Crystal, Space group, System, Theory, Remark, Result, expt.
scheelite LuNbO4, I41/a, at 5 GPa, PET-OMat-S (machine-learned potential), -, volume 11.7 Å³ per atom, -
PbBeSSe, R3m, -, DFT (PBEsol), -, formation energy -0.45 eV per atom, -
CdSbSnI, "Pmmn, No. 59", at 0.5 GPa, PBE+D3(BJ), -, lattice constant a 4.200 Å; lattice constant b 4.275 Å; lattice constant c 13.17 Å; density 6.739 g/cm³; mean distance to the nearest neighbour 3.057 Å; shortest distance from Sn to its first shell of neighbours 3.089 Å, -
PbBrI, "F4̄3m, No. 216", at 4 GPa, DFT (PBEsol), -, lattice constant a 7.304 Å; density 7.058 g/cm³; mean distance to the nearest neighbour 3.163 Å, -
ordered Sn₀.₁Si₀.₉, "I4̄m2, No. 119", +0.5% uniaxial strain along [001], DFT (PBEsol), -, lattice constant a 3.912 Å; lattice constant c 27.89 Å; density 2.890 g/cm³; mean distance to the nearest neighbour 2.385 Å; shortest distance from Si to its first shell of neighbours 2.362 Å; longest distance from Si to its first shell of neighbours 2.538 Å, -
AuAg2Sn, Pmm2, +1.6% biaxial strain in the (010) plane, PET-OMAD-S (machine-learned potential), -, "energy relative to the unstrained cell 2.438 meV/atom; mean in-plane stress, positive in tension 1.339 GPa", -
CuO, "P6₃mc, No. 186", -, SevenNet-0 (machine-learned potential), -, bulk modulus 125 GPa, -
TaW₃Se₈, "Pmm2, No. 25", +3% biaxial strain in the (010) plane, PBE+D3(BJ), -, longest distance from Se to its first shell of neighbours 2.601 Å; strain normal to the (010) plane -0.949 %, -
SbSI, "Pnma, No. 62", +3% shear strain between [010] and [100], r2SCAN+rVV10, -, calculated band gap 1.75 eV, "unstrained SbSI (paraelectric orthorhombic Pnma): band gap = 1.89 eV (single crystal, 300 K, optical absorption spectroscopy)"
ScRe₂SiC, "Cmcm, No. 63", -, DFT (PBE), without LO-TO splitting, highest zone-center phonon 947 cm⁻¹, -
Al, -, -, DFT-LDA, -, elastic constant C44 38.51 GPa; Poisson's ratio (Hill average) 0.318; longitudinal speed of sound in a polycrystal 6.795 km/s; transverse speed of sound in a polycrystal 3.508 km/s; elastic Debye temperature 466.0 K, "C44 = 28.5 GPa (single crystal, 293 K, ultrasonic), Poisson's ratio = 0.34 (bulk), longitudinal speed of sound = 6400 m/s (298 K), transverse speed of sound = 3.04 km/s (polycrystal, 295 K), Debye temperature = 428 K (compiled low-temperature limit)"
Ag₃FeP₂O₈, "C2/m, No. 12", -, PBE+U, -, volume 12.6 Å³ per atom, -
ZrNbN₂, "P6̄m2, No. 187", -, r2SCAN meta-GGA, -, volume 11.3 Å³ per atom, -
ThPt₃, "Pm3̄m, No. 221", -, r2SCAN meta-GGA, without LO-TO splitting, highest zone-center phonon 139 cm⁻¹, -
Te, "C2/m, No. 12", -, DFT-LDA, -, bulk modulus 57 GPa, "Te (P3121): bulk modulus = 23 GPa (298 K, isothermal)"
Li₂NbBiO₆, "R3, No. 146", R3 order with 60% unlike pairs, DFT (PBE), doubtful: it includes the strain energy of another functional's geometry, energy relative to the R3 order with 70% unlike pairs 30.10 meV/atom, -